First-principles data

When CO2 (Pa-3) at ambient pressure is measured, the Poisson's ratio is 0.26 (80 K). tetragonal CO₂ (space group P4₂/mnm) (pressure: 4 GPa) was studied in rev-vdW-DF2, where its elastic constant C33 equals 44.74 GPa, its elastic constant C44 equals 18.43 GPa and its Poisson's ratio (Hill average) equals 0.350.